| compound | symmetry | system | functional | remark | theoretical widest gap near the Fermi level [eV] | expt. |
|---|---|---|---|---|---|---|
| AgAlO2 | Pna21 | Ru substituting for Ag, 1 in 8 | r²SCAN | doubtful | 0.367 | AgAlO2 (Pna21): optical gap 2.95 eV (at an unstated temperature, on a powder) |